First-principles data

compound  symmetry  system  observed  method  remark  result
Co3Cd2B2  Cmmm  -  -  PET-OMat-S (machine-learned potential)  without LO-TO splitting  highest phonon wavenumber at q = 0 (without LO–TO splitting) 818 1/cm
Ru2NiGa3 intermetallic  P4/mmm  -  -  r²SCAN  -  cell volume per atom 13 Å^3/atom
Sn2Ge5C  Cmm2  +0.8% biaxial strain in the (100) plane  -  rSCAN  -  electronic DOS in a window of about ±0.2 eV centered on the Fermi energy 0.108 states/eV per atom
magnesium cadmium zinc oxide Mg3CdZn2O6  P3m1  -  -  WC  -  formation energy per atom -2.0 eV per atom
Pt5AlGa intermetallic  P4/mmm  -  -  MS-PBEl  -  formation energy per atom -0.6 eV per atom
chalcopyrite copper aluminum sulfide  -  +1.5% biaxial strain in the (110) plane  unstrained CuAlS2 (I-42d): band gap 3.5 eV (optical absorption and thermoreflectance)  HSE  -  calculated band gap 3.0 eV
CaNi2Ga intermetallic  P6_3/mmc  -  -  GGA-PBEsol  without LO-TO splitting  highest phonon wavenumber at q = 0 (without LO–TO splitting) 277 1/cm
zinc(II) selenide  P3m1  +1% biaxial strain in the (0001) plane  -  Stillinger-Weber (force field)  -  energy relative to the unstrained structure 1.623 meV per atom; direction-averaged in-plane stress σip (positive for tension) 1.151 GPa
nickel tin antimonide Ni6SnSb  P-6m2  -  -  r²SCAN  -  cell volume per atom 13 Å^3/atom
ZnInAsSe  R3m  -  -  PET-OMAD-S (machine-learned potential)  -  lowest zone-centre optic mode frequency (negative when imaginary) 45.01 1/cm
TiVGe  I4/mmm  -  -  r2SCAN-L  doubtful: it includes the strain energy of another functional's geometry  formation energy per atom -0.6 eV per atom
GaB3P4  Cm  -  -  PET-OMAD-S (machine-learned potential)  -  cell volume per atom 13 Å^3/atom
ordered Ge0.2Si0.8  I-4m2  at 0.5 GPa  Ge0.2Si0.8 (alloy, amorphous): optical gap 1.62 eV (film, hydrogenated (a-Si1-xGex:H), glow discharge)  MS1  -  calculated band gap 1.1 eV
cobalt bismuth oxide CoBi2O6  P-31m  +2.4% uniaxial strain along [0001]  -  GGA-PBEsol  -  energy relative to the unstrained structure 1.011 meV per atom
RbGeAs  P3m1  -  -  PBEsol+D3  doubtful: the gap is so narrow that the bands may be inverted  electron band mass 0.53 mₑ
TiPd7 intermetallic  I4/mmm  -1.2% biaxial strain in the (100) plane  -  HSE  -  electronic DOS in a window of about ±0.2 eV centered on the Fermi energy 0.497 states/eV per atom; energy relative to the unstrained structure 2.731 meV per atom; direction-averaged in-plane stress σip (positive for tension) -2.168 GPa
NbIrTiAl  F-43m  -  -  r²SCAN  not the ground state  formation energy per atom -0.6 eV per atom
CuRh3 intermetallic  P4/mmm  on the lattice of IrRh3  -  r²SCAN  -  electronic DOS in a window of about ±0.2 eV centered on the Fermi energy 1.069 states/eV per atom; mean magnitude of the group velocity on the Fermi surface 3.730 10⁵ m/s; orientationally averaged unscreened plasma frequency 6.443 eV; bare in-plane plasma frequency ωp,ab 6.768 eV; ħω_p,c 5.738 eV; direction-averaged resistivity scaling figure of merit (ρ0λ) 6.138 10⁻¹⁶ Ω m²
BiSBr  P63mc  -  BiSBr (SbSI type, Pnma): band gap 1.88 eV  HSE06+D3(BJ)  -  calculated band gap 2.3 eV
ordered CdS0.5Se0.25Te0.25  I-42m  -  -  HSE  -  calculated Eg^dir 1.564 eV
ordered Cs0.2K0.4Rb0.4F  C2/m  -3% uniaxial strain along [001], other dimensions held  -  revPBE0  -  calculated Eg^dir 8.928 eV
chalcopyrite AGSe  -  -  band gap 1.8 eV (powder, optical band gap)  HISS  -  calculated Eg^dir 1.829 eV
tantalum palladium sulfide TaPdS2  P-6m2  -  -  AM05  -  electronic DOS in a window of about ±0.2 eV centered on the Fermi energy 0.518 states/eV per atom; mean magnitude of the group velocity on the Fermi surface 3.513 10⁵ m/s
yttrium pentaphosphide  P2_1/m  +1.6% uniaxial strain along [010]  -  MACE-MPA-0 (machine-learned potential)  -  energy relative to the unstrained structure 1.695 meV per atom; uniaxial stress σ (positive in tension) 1.629 GPa
Pt3Li2  P-3m1  -  -  r2SCAN+SOC  -  formation energy per atom -0.5 eV per atom
niobium tungsten sulfide NbWS4  Amm2  -  -  GFN1-xTB (tight binding)  doubtful: it relaxed to a cell whose proportions differ from the given one's by over 8%  electronic DOS in a window of about ±0.2 eV centered on the Fermi energy 0.730 states/eV per atom; Hill-averaged shear modulus GH 28.77 GPa; polycrystalline Young's modulus (Hill) 74.01 GPa; Poisson's ratio (Voigt–Reuss–Hill average) 0.286
Ag2CuAsTe4  I-4  -  -  r²SCAN  -  cell volume per atom 30 Å^3/atom
Ti4Ru3Cu intermetallic  Pmmm  -  -  optB88-vdW  -  electronic DOS in a window of about ±0.2 eV centered on the Fermi energy 0.613 states/eV per atom
cubic perovskite calcium tin oxide  -  -  -  optB88-vdW  doubtful: the result may have an error that comes from the set-up or the analysis; without LO-TO splitting  highest phonon wavenumber at q = 0 (without LO–TO splitting) 698 1/cm
Sc2Zr2Cd intermetallic  I4/mmm  -  -  rev-vdW-DF2  -  electronic DOS in a window of about ±0.2 eV centered on the Fermi energy 0.991 states/eV per atom
HfTaNbAl9 intermetallic  Fmm2  -  -  r2SCAN+SOC  -  cell volume per atom 16 Å^3/atom
MgBeGeSiAs4  I-4  -  -  GGA-PBEsol  -  calculated band gap 0.7 eV